| compound | symmetry | theory | result | observed |
|---|---|---|---|---|
| Sr3La3ScTe8 | R-3m | r2SCAN+rVV10 | calculated energy band gap 0.00 eV | - |
| Tl2Sc2PaSe6 | C2/m | HSE | calculated energy band gap 1.95 eV | - |
| Cs2RbPuO5 | Immm | r2SCAN+U | minimum Pu–O interatomic distance 1.93 Å; minimum Cs–O interatomic distance 3.03 Å; minimum Rb–O interatomic distance 3.18 Å | - |
| Ba2Pd3ZnGe4 | P-4m2 | r²SCAN | Ge 4s orbital occupancy per atom 1.6; occupied Ge 4s band center relative to the Fermi level -8.32 eV; Ge 4p orbital occupancy per atom 3.2; occupied Ge 4p band center relative to the Fermi level -2.61 eV | - |
| Sc3CuGa2 | P-3m1 | r²SCAN | partial DOS of Sc 3d states at EF per eV and Sc atom 0.84; partial DOS of Cu 3d states at EF per eV and Cu atom 0.16; partial DOS of Ga 4s states at EF per eV and Ga atom 0.021; partial DOS of Ga 4p states at EF per eV and Ga atom 0.21 | - |
| SrRuRhAs2 | I-4m2 | r²SCAN | free-carrier plasma frequency 3.41 eV; rms band velocity at the Fermi level 4.93 ×10⁵ m/s; bulk resistivity × electron mean free path 22.7 ×10⁻¹⁶ Ω m²; minimum unscreened plasma frequency 2.39 eV; Drude plasma energy (maximum over directions) 3.81 eV; product of bulk resistivity and mean free path (ρ0λ) along the optimal axis 19.1 ×10⁻¹⁶ Ω m² | - |
| TmCd2 | P6/mmm | r²SCAN | avg. Bader vol. (Tm) 18.4 Å3; avg. Bader vol. (Cd) 25.9 Å3 | - |
| CsMnN2 | Cmce | r2SCAN + spin-orbit coupling | m_orb(Mn) for M ∥ a -0.009 Bohr magnetons; μ_orb of Mn (spins ∥ b) -0.009 Bohr magnetons | - |
| Mg3AuAl3Ge2 | P-62m | r²SCAN | spectral reflectance R(λ) at 450 nm 60 %; spectral reflectance R(λ) at 550 nm 58 %; spectral reflectance R(λ) at 633 nm 61 %; spectral reflectance R(λ) at 650 nm 61 % | - |
| RbLiPaSe3 | Cmcm | r2SCAN+rVV10 shifted to the HSE06 gap | refractive index n along [100] at λ = 589 nm 2.36; refractive index along the b axis at 589 nm 2.15; index of refraction for c-polarized light (589 nm) 2.30 | - |
| Sc4AuGa3 | Pmm2 | r²SCAN | Ga 4p orbital occupancy per atom 2.6; occupied Ga 4p band center relative to the Fermi level -2.38 eV | - |
| AlB2-type LuB2 | P6/mmm | r²SCAN | volume per atom 11.1 Å³/atom | volume = 11.26 Å³/atom (diffraction) |
| BiPtS | P213 | r²SCAN | heat of formation -0.36 eV atom⁻¹ | - |
| SrCo2(PO4)2·2H2O | C2/m | r2SCAN+U | m*h,b 3.0 m0; a-axis hole effective mass 3.3 m0 | - |
| ScPd4Al3 | R-3m | r²SCAN | resistivity–mean free path product along the worst axis 11.3 ×10⁻¹⁶ Ω m² | - |
| ScPtAs | F-43m | r²SCAN | N(EF) 0.003 per eV per atom | - |
| Ca2Y3Sn4 | P21/c | r²SCAN | Vzz at the Ca nucleus -1.02 ×10²¹ V/m²; ηQ(Ca) 0.92; magnitude of the Ca quadrupole coupling constant 1.01 MHz; highest Ca NQR frequency 0.197 MHz | - |
| C18H30Ni2O24Zn | C2 | r2SCAN+U+rVV10 | avg. Bader vol. (Zn) 9.1 Å3; avg. Bader vol. (Ni) 8.8 Å3; avg. Bader vol. (H) 2.5 Å3; avg. Bader vol. (C) 7.9 Å3; avg. Bader vol. (O) 16.3 Å3 | - |
| Ba6Rh2Au | C2/m | r²SCAN | real permittivity ε′ at 633 nm 0.43; imaginary permittivity ε″ at 633 nm 9.4 | - |
| ZnNiPdO4 | Imma | HSE | calculated energy band gap 1.25 eV | - |
| Sr3Au3In8 | C2/m | r²SCAN | avg. Bader charge (Sr) 1.37 e; avg. Bader charge (Au) -1.18 e; avg. Bader charge (In) -0.07 e | - |
| TlCe(SO4)2 | R-3m | r2SCAN+U | volume per atom 14.3 Å³/atom | - |
| lithium tetrabromoaluminate | I-4 | r2SCAN+rVV10 | n-type DOS effective mass 0.41 m0; effective density of states for electrons at T = 300 K 6.5e+18 cm^-3; energy of the next conduction band above the lowest one 0.81 eV; effective mass of holes 4.0 m0; hole DOS mass mdh 6.4 m0; NV (300 K) 4e+20 cm^-3 | - |
| MgCoIn | Pmmm | r²SCAN | C11 168 GPa; C12 59.5 GPa; C13 15.8 GPa; C22 177 GPa; C23 25.9 GPa; C33 123 GPa | - |
| BaZnS2 | Pnma | r2SCAN+rVV10 | CBM effective mass 0.52 m0 | - |
| Ba2Cu2RhO6 | R-3m | r²SCAN | heat of formation -1.58 eV atom⁻¹ | - |
| NaGd3Ti2Sb2O14 | C2/m | r²SCAN | m*h,b 0.69 m0; hole effective mass at 22° from the normal to the ab plane 3.0 m0; hole effective mass mh* at 2° to the [10−1] axis 34 m0 | - |
| Na4TiS4 | P-421c | r²SCAN | heat of formation -1.45 eV atom⁻¹ | - |
| Ca5Mg4 | C2/m | r²SCAN | spectral reflectance R(λ) at 450 nm 64 %; spectral reflectance R(λ) at 550 nm 70 %; spectral reflectance R(λ) at 633 nm 73 %; spectral reflectance R(λ) at 650 nm 74 % | - |
| TaB3 | C2/m | r²SCAN | interband ε2 at 0.5 eV 67; interband ε2 at 0.75 eV 50; interband ε2 at 1 eV 39; interband ε2 at 1.25 eV 27; interband ε2 at 1.5 eV 24; interband ε2 at 2 eV 18 | - |
| LiPb2BiSe4 | P2/m | HSE | calculated energy band gap 0.38 eV | - |
| Sr7Mn7O20 | P2/m | r2SCAN+U | magnetic moment per atom 0.00 μ_B/atom | - |